Simulation summary

Q: What does SCAN give for PbCuPF (P4/mmm)?
A: The density of states within about 0.2 eV of the Fermi energy is 0.189 states/eV per atom and the average Fermi velocity is 11.00 10⁵ m/s.

Task: estimate the r²SCAN result for orthorhombic ordered K0.5Li0.5TaO3 (Pmm2).
Answer: calculated band gap 2.60 eV

Task: estimate the PET-OMat-S (machine-learned potential) result for hexagonal MgHfHg6 (P-6m2).
Answer: elastic stiffness coefficient c44 13.38 GPa and VRH Poisson's ratio 0.449

Q: What does SevenNet-l3i5 (machine-learned potential) give for orthorhombic FeBiCl (Pmn21)?
A: The minimum optical phonon frequency ω_min at the Γ point (imaginary modes negative) is 41.35 1/cm.

Q: What does PBEsol+D3 give for a 2D slab of InS (indium monosulfide) (+6% biaxial strain in its plane)?
A: The valence band maximum below the vacuum level is 6.10 eV.

Task: estimate the PET-OMat-S (machine-learned potential) result for PbTiO3 (Amm2).
Answer: volume per atom 13.0 Å^3/atom
Experimentally, PbTiO3 (P4mm) has a volume of 12.67 Å³/atom (158 K, diffraction).

Q: What does LDA give for VMoS3Se (P3m1) (on the lattice of NbMoS3Se)?
A: The net magnetic moment μ is 0.12 μB per atom.

Task: estimate the PBEsol+U result for cubic ordered Sn0.5Si0.5O2 (F-43m).
Answer: bulk modulus B 110 GPa

Task: estimate the AIREBO (force field) result for cubic C (carbon) (Fd-3m).
Answer: volume per atom 5.6 Å^3/atom
As measured, it has a volume of 5.67 Å³/atom (diffraction).

Task: estimate the PET-OMat-S (machine-learned potential) result for monoclinic Ag5AuSn2 (Pm) (remark: without LO-TO splitting).
Answer: highest phonon wavenumber at q = 0 (without LO–TO splitting) 137 1/cm

Task: estimate the GGA-PBEsol result for a 2D slab of PtTe2 (platinum ditelluride).
Answer: valence band maximum below the vacuum level 4.77 eV

Q: What does GGA-PBE give for orthorhombic NaLaTi2O6 (sodium lanthanum titanate) (Amm2)?
A: The enthalpy of formation is -3.06 eV/atom.

Q: What does LDA give for monoclinic NbNO (C2/m) (remark: doubtful: it includes the strain energy of another functional's geometry)?
A: The enthalpy of formation is -2.05 eV/atom.

Q: What does r²SCAN+rVV10 give for SnCdS2 (P4/mmm)?
A: The elastic stiffness coefficient c33 is 146.3 GPa and the elastic stiffness coefficient c44 is 23.13 GPa.

Task: estimate the SCAN result for rhombohedral B5P3As2 (R3m) (+2% biaxial strain in the (0001) plane).
Answer: effective mass of electrons 0.33 mₑ

Q: What does PBE0 give for beta-silicon nitride (P63/m) (started as P63/m)?
A: The calculated Eg (direct) is 6.769 eV.
When Si3N4 (cubic spinel, Fd-3m) is measured, the band gap is 4.8 eV (powder, soft X-ray absorption and emission spectroscopy).

Task: estimate the HSE result for cubic SrEu3O4 (Pm-3m).
Answer: largest on-site spin moment 6.768 μB

Task: estimate the GGA-PBE result for CuBiTeSe (Pmc21) (remark: doubtful).
Answer: density of states within about 0.2 eV of the Fermi energy 0.092 states/eV per atom

Task: estimate the PBE+D3(BJ) result for tetragonal SnZnO2 (P4mm) (at 4 GPa).
Answer: relative volume change -11.67 %

Task: estimate the GGA-PBE result for orthorhombic Nb8MnOs6 (Cmm2).
Answer: lattice parameter a 13.94 Å, cell parameter along the b axis 13.98 Å and cell parameter along the c axis 5.044 Å

Q: What does PET-OMAD-S (machine-learned potential) give for monoclinic YAlN2 (C2/m) (remark: without LO-TO splitting)?
A: The highest phonon wavenumber at q = 0 (without LO–TO splitting) is 784 1/cm.

Task: estimate the LDA (VWN) result for WNb2C3 (P-3m1).
Answer: density of states within about 0.2 eV of the Fermi energy 0.413 states/eV per atom

Task: estimate the r²SCAN result for orthorhombic ordered Mg0.25Cd0.75Se (Amm2) (+3% uniaxial strain along [100]).
Answer: orientationally averaged effective hole mass (harmonic average) 0.336 mₑ, E(ε) − E(0) 3.305 meV atom⁻¹ and stress along the uniaxial loading direction (positive for tension) 1.291 GPa

Task: estimate the GGA-PBEsol result for orthorhombic Hg2CuP (Cmcm).
Answer: enthalpy of formation 0.19 eV/atom

Task: estimate the PBE+D3(BJ) result for 2H-tungsten diselenide (at 0.5 GPa).
Answer: minimum optical phonon frequency ω_min at the Γ point (imaginary modes negative) 27.89 1/cm and mean high-frequency relative permittivity 13.22

Q: What does GGA-PBEsol give for trigonal Ta2W2MoN5 (P3m1) (+1.6% biaxial strain in the (0001) plane)?
A: The volume per atom is 10.5 Å^3/atom.

Q: What does PBE+U give for orthorhombic GdCr4Cu3O12 (Immm)?
A: The enthalpy of formation is -2.02 eV/atom.

Task: estimate the SevenNet-0 (machine-learned potential) result for Ce4AuPdCu2 (Pmmm) (remark: doubtful: it relaxed to a cell whose proportions differ from the given one's by over 8%).
Answer: volume per atom 22.1 Å^3/atom

Task: estimate the GGA-PBE result for In2S3 (R-3m) (on the lattice of Sb2S3).
Answer: calculated band gap 0.66 eV
When unstrained In2S3 (β, I41/amd) is measured, the band gap is 2.1 eV (indirect).

Q: What does SCAN give for a 2D slab of AlB3N2P2 (+3% biaxial strain in its plane) (remark: doubtful)?
A: The valence band maximum below the vacuum level is 5.89 eV.

Task: estimate the GGA-PBEsol result for a 2D slab of GeTe (germanium telluride) (remark: doubtful).
Answer: effective mass of electrons 0.12 mₑ

Q: What does HSE give for tetragonal barium titanate (P4mm) (-2% uniaxial strain along [001])?
A: The calculated band gap is 3.21 eV.
In experiments on BaTiO3 (P4mm), the band gap is 3.3 eV (n-type).